Calculated properties

orthorhombic SrRuO3 | r²SCAN | incompressibility 123 GPa; vs experimental value: bulk modulus = 171.5 GPa (polycrystal, speeds of sound)
CuNiO2 (space group C2/m) | r²SCAN+U+rVV10 | incompressibility 180 GPa
wolframite-type NiMoO4 | r²SCAN+rVV10 | incompressibility 174 GPa
CoGa3(BO3)4 (space group R-3) | r²SCAN | incompressibility 221 GPa
Co2FeSi (space group Fm-3m) | r²SCAN | incompressibility 227 GPa
Zn3Ge2Se4S3 (space group C2221) | r²SCAN | incompressibility 42 GPa
SrLa6ThZr6N14 (space group R-3) | r²SCAN | incompressibility 172 GPa
Ba3La2Si3O12 (space group Ia-3d) | r²SCAN | incompressibility 104 GPa
Y2Si2O7 (space group C2/c) | r²SCAN+rVV10 | incompressibility 125 GPa; vs experimental value: Y2Si2O7 (γ, P21/c): bulk modulus = 112 GPa (ceramic)
KHf2TaN4 (space group P63mc) | r²SCAN | incompressibility 173 GPa
Mn3Al2Ge3O12 (space group Ia-3d) | r²SCAN+U | incompressibility 158 GPa
TiTaWC3 (space group Cmcm) | r²SCAN | incompressibility 335 GPa
Y4RhSe3 (space group I4/mmm) | r²SCAN | incompressibility 67 GPa
PdGaSn (space group F-43m) | PBEsol | incompressibility 97 GPa
CsLiZn12Al2 (space group P-3m1) | r²SCAN+rVV10 | incompressibility 64 GPa
Bi2MgS4 (space group Fd-3m) | r²SCAN+rVV10 | incompressibility 63 GPa
HgZn3Te4 (space group P-43m) | r²SCAN+rVV10 | incompressibility 50 GPa
Ga2Se5 (space group C2/m) | r²SCAN+rVV10 | incompressibility 24 GPa
SrScHf2N4 (space group C2/m) | r²SCAN | incompressibility 188 GPa
AgSbO3 (space group F-43m) | r²SCAN | incompressibility 150 GPa
RuIr2Zn9 (space group P63/mmc) | r²SCAN | incompressibility 158 GPa
Na2BiNbO6 (space group R3) | r²SCAN | incompressibility 74 GPa
CaGe2O5 (space group C2/c) | r²SCAN | incompressibility 115 GPa
MgNbRhZn (space group F-43m) | r²SCAN | incompressibility 153 GPa